First-principles data

Formula & Symmetry & Method & Remark & Atomic volume [Å³ per atom] & experiment \\
\hline
Cr & Im-3m & r²SCAN & doubtful & 11.2 & volume 11.99 Å³/atom (diffraction) \\